At the PBE level, a Ba3Sr(110) slab in Fm-3m (6.8 Å film) (remark: doubtful: it includes the strain energy of another functional's geometry) shows a surface energy per unit area of 0.32 J m⁻². According to PBE, the (100) surface of TiTaSi2 in Immm (3.6 Å film) has a surface energy per unit area of 2.03 J m⁻². According to PET-OMat-S (machine-learned potential), a LiAg2(0001) slab in P-3m1 (20.4 Å film) has a surface energy per unit area of 0.53 J m⁻². At the PBE level, MnAu2Al in Fm-3m shows a lattice parameter a of 6.401 Å, a crystallographic density Dx of 12.05 g/cm³, a mean nearest-neighbour distance of 2.772 Å and a minimum distance between any two atoms of 2.772 Å. In the lab, it shows a = 6.36 Å (L21, 298 K). According to PBEsol, a HgGeSb2(11-20) slab in R3m (4.5 Å film) has an ionization potential (IP) of 4.84 eV. At the r2SCAN level, an Al substitutional on Sn (Al_{Sn}) in AgSn2 in Fm-3m (1 in 16) shows a substitution energy E_sub of 0.11 eV. At the LDA level, a neutral Ge monovacancy (V_{Ge}) (site 7 of 9) in Ge9Si in Cm (30-atom cell, Si-rich) (remark: doubtful) shows an E_form of 2.09 eV. According to PBEsol, KY2CuS4 in Cmcm has a lattice parameter a of 3.900 Å, a length of lattice vector b of 13.32 Å, a lattice parameter c of 13.52 Å, a crystallographic density Dx of 3.866 g/cm³, a mean nearest-neighbour distance of 2.552 Å and an average distance between K and its 6 nearest neighbours of 3.143 Å. Measurements on it find a = 3.947, b = 13.345, c = 13.668 Å (153 K, X-ray diffraction, on the paper's own axes).